{"formula": "BiMgNa", "sg": "F-43m, cubic", "xc": "HSE06 hybrid DFT", "calculated smallest direct gap [eV]": 0.579}
{"formula": "ordered Si0.5Ge0.5O2", "sg": "Cc, monoclinic", "case": "ε_biax = +1.6% in the (001) plane", "xc": "HSE06 hybrid DFT", "calculated smallest direct gap [eV]": 6.622}
{"formula": "MgAgCsTe2", "sg": "I-4m2, tetragonal", "xc": "HSE06 hybrid DFT", "calculated smallest direct gap [eV]": 2.479}
{"formula": "BiZnCsF6", "sg": "P312, trigonal", "xc": "r2SCAN+SOC", "calculated smallest direct gap [eV]": 4.501}
{"formula": "MgCN2", "sg": "I-42d", "xc": "N12", "calculated smallest direct gap [eV]": 4.703}
{"formula": "Al2CuAuO4", "sg": "P-6m2, hexagonal", "xc": "DFT (PBEsol)", "calculated smallest direct gap [eV]": 1.936}
{"formula": "ordered PbSnS1.5Se0.5", "sg": "R-3m, rhombohedral", "xc": "HSE06 hybrid DFT", "calculated smallest direct gap [eV]": 0.230}
{"formula": "Cs4SiGeS6", "sg": "Cm", "case": "at 8 GPa", "xc": "AM05", "calculated smallest direct gap [eV]": 2.714}
{"formula": "Ba3Ga3Ge2SbO14", "sg": "P321", "xc": "HSE06 hybrid DFT", "calculated smallest direct gap [eV]": 5.119}
{"formula": "ZnHgS2", "sg": "P3m1", "xc": "PBEsol+U+D4", "calculated smallest direct gap [eV]": 0.285}
{"formula": "KTaO3 (potassium tantalate)", "sg": "Cmmm, orthorhombic", "xc": "WC", "calculated smallest direct gap [eV]": 2.831, "measured": "KTaO3 (Pm-3m): smallest direct gap = 4.35 eV (single crystal, spectroscopic ellipsometry)"}
{"formula": "NaPSe2", "sg": "R3m", "xc": "r2SCAN-L", "calculated smallest direct gap [eV]": 1.098}
{"formula": "MgSnPAs", "sg": "I212121", "xc": "HSE06 hybrid DFT", "calculated smallest direct gap [eV]": 1.672}
{"formula": "Pb2O3 (lead sesquioxide)", "sg": "P21/c, monoclinic", "case": "uniaxially strained by +2% along [100]", "xc": "DD-RSH-CAM", "calculated smallest direct gap [eV]": 2.597}
{"formula": "BePb3STe3", "sg": "R3m", "xc": "r2SCAN0", "calculated smallest direct gap [eV]": 2.242}
{"formula": "Al2InN3", "sg": "P-3m1, trigonal", "case": "uniaxially strained by +1% along [1-100]", "xc": "PBEsol+D3", "calculated smallest direct gap [eV]": 2.907}
{"formula": "chalcopyrite CuGaS2", "sg": "I-42d", "xc": "HISS", "calculated smallest direct gap [eV]": 2.724, "measured": "band gap = 2.4 eV (chalcopyrite, 300 K)"}
{"formula": "ordered SnS0.2Se0.4Te0.4", "sg": "R3m, rhombohedral", "case": "cell parameters taken from Pb5SSe2Te2", "xc": "HSE06 hybrid DFT", "calculated smallest direct gap [eV]": 0.511}
{"formula": "ordered Na0.5Li0.5TaS2", "sg": "P-3m1, trigonal", "xc": "HSE06 hybrid DFT", "calculated smallest direct gap [eV]": 2.057}
{"formula": "MgZn2Te3", "sg": "Cmc21", "xc": "r2SCAN-L", "calculated smallest direct gap [eV]": 2.068}
{"formula": "BiAlSe", "sg": "P21/m, monoclinic", "case": "uniaxially strained by +1.2% along [010]", "xc": "HSE06+D3(BJ)", "calculated smallest direct gap [eV]": 1.182, "energy relative to the unstrained cell [meV/atom]": 0.832, "uniaxial stress, positive in tension [GPa]": 0.789}
{"formula": "ScAl5N6", "sg": "P31m", "case": "on the lattice of GaAl5N6", "xc": "r2SCAN-L", "calculated smallest direct gap [eV]": 4.365}
{"formula": "BaSrGa4O8", "sg": "P-31m", "case": "on the lattice of BaSrAl4O8", "xc": "r2SCAN meta-GGA", "calculated smallest direct gap [eV]": 3.805}
{"formula": "SnF3", "sg": "C2/m, monoclinic", "xc": "DFT-LDA", "calculated smallest direct gap [eV]": 1.730}
{"formula": "Zn3PbSSe3", "sg": "Cm, monoclinic", "xc": "r2SCAN50+SOC", "calculated smallest direct gap [eV]": 4.635}
{"formula": "InCdAsS", "sg": "R3m, rhombohedral", "xc": "HSE06 hybrid DFT", "calculated smallest direct gap [eV]": 0.848}
{"formula": "Al3N2P", "sg": "P3m1", "case": "+4.5% shear strain between [0001] and [11-20]", "xc": "HISS", "remark": "doubtful", "calculated smallest direct gap [eV]": 0.390}
{"formula": "PtKO6I", "sg": "P312, trigonal", "xc": "evGW@r2SCAN", "calculated smallest direct gap [eV]": 5.183}
{"formula": "SrGeS2", "sg": "Pm, monoclinic", "xc": "ωB97X", "calculated smallest direct gap [eV]": 5.386}
{"formula": "SnAlAgSe4", "sg": "I-4, tetragonal", "xc": "HSE06 hybrid DFT", "calculated smallest direct gap [eV]": 2.115}
{"formula": "AuCs2Br", "sg": "P4/mmm, tetragonal", "case": "cell parameters taken from Cs2AuCl", "xc": "BEEF-vdW", "calculated smallest direct gap [eV]": 2.915}
{"formula": "Mg3Ba3AsN2H3", "sg": "R3, rhombohedral", "xc": "HISS", "calculated smallest direct gap [eV]": 2.373, "shear modulus (Hill average) [GPa]": 28.93, "Young's modulus (Hill average) [GPa]": 71.53, "elastic constant C11 [GPa]": 100.8, "elastic constant C12 [GPa]": 38.06, "elastic constant C13 [GPa]": 27.57}